Calculations on orthorhombic Cu<sub>2</sub>SiS<sub>3</sub> (Cmc2<sub>1</sub>, No. 36) with CAM-B3LYP yield a calculated width of the largest electronic gap close to E<sub>F</sub> of 5.582 eV and a calculated occupied-unoccupied gap of 5.582 eV. When Cu2SiS3 (Cc) is measured, the band gap is 2.56 eV (powder).

With TASK, we obtain for a 2D sheet of monoclinic MoTlOI<sub>4</sub> (C2, No. 5) (3 layers) (remark: not the ground state) a magnetic moment per atom of 0.14 μB/atom.

With HSE06+D3, we obtain for a sheet of WMo2Se3Te3 (Cm) (2 layers) (remark: doubtful) an EA of 3.35 eV.

With OFR2, we obtain for Ge substituting for O in ilmenite CdSnO3 (R-3) (1 in 24) (remark: doubtful: it includes the strain energy of another functional's geometry) an energy of substitution of 6.03 eV.

Calculations on monoclinic IrAsTe(001) surface (P2<sub>1</sub>/c, No. 14) (15.5 Å film) with HSE yield a calculated band gap of 0.77 eV.

With r²SCAN, we obtain for a neutral As vacancy (site 2 of 3) in Ga7P2As5 (I-4m2) (28-atom cell) (remark: doubtful) a total spin moment m<sub>s</sub> of the cell of 0.500 Bohr magnetons and a maximum site-projected spin moment of 0.057 Bohr magnetons.

Calculations on the (100) facet of tetragonal NdRu2Ge2 (neodymium ruthenium germanide) (No. 139) (d_slab = 8.4 Å) with r²SCAN+rVV10 yield a workfunction of 4.34 eV.

With GGA-PBEsol, we obtain for La3Bi2Te (P-3m1) a volume of 34.4 Å³ per atom.

Calculations on a (100) film of Pd5Au7 (about 13 Å thick ({10-12} on the underlying hexagonal axes)) with GGA-PBEsol yield a workfunction of 5.31 eV.

With MACE-MPA-0 (machine-learned potential), we obtain for tetragonal Sn<sub>3</sub>AsTe<sub>2</sub> (I4/mmm, No. 139) a B<sub>0</sub> of 41 GPa.

Calculations on monoclinic Co-Os-Ga compound CoOs<sub>3</sub>Ga (Cm, No. 8) with MACE-MPA-0 (machine-learned potential) yield a B<sub>0</sub> of 239 GPa.

With HSE, we obtain for v<sub>Rh</sub> (q = 0) in monoclinic silver rhodium fluoride (AgRhF<sub>5</sub>) (C2/c, No. 15) (28-atom cell) a mean density of states in a window of roughly ±0.4 eV centred on E<sub>F</sub> of 0.083 states/eV per atom, a DOS spin polarization near E<sub>F</sub> of -97.80 %, a total spin moment m<sub>s</sub> of the cell of 3 Bohr magnetons and a maximum site-projected spin moment of 0.626 Bohr magnetons.